First-principles data

SbAl4BAs6 in P3m1; r²SCAN; density 4.166 g/cm³; mean distance to the nearest neighbour 2.377 Å; lattice constant a 3.887 Å; lattice constant c 21.01 Å; mean distance from the Sb site to its 4 nearest neighbours 2.863 Å
VAgCd2 in P4/mmm; LAK; formation energy 0.15 eV per atom
C7H10N2O2 in P-1, #2, at 6 GPa; rVV10 (remark: doubtful: the cell isn't fully relaxed); volume 6.8 Å³ per atom [expt.: C7H10N2O2 (P-1) at ambient pressure: volume 8.66 Å³/atom (150 K, diffraction)]
GeC in P3m1, #156, at 4 GPa; GW (G0W0@r²SCAN); computed band gap 2.58 eV
Pd7NiB4 in Cm, #8; HSE06; computed band gap 0.00 eV
Ga6PAs5 in C2, #5, +3% uniaxial strain along [100]; SevenNet-0 (machine-learned potential); volume 23.5 Å³ per atom
SrPd2AsP3 in Imm2, -1.6% biaxial strain in the (010) plane; PET-OMat-S (machine-learned potential); energy relative to the unstrained cell 4.933 meV/atom; mean in-plane stress, positive in tension -2.545 GPa
Sn2PbMgTe4 in Imma, #74, Imma order with 62% unlike pairs; PET-OMAD-S (machine-learned potential); formation energy -0.42 eV per atom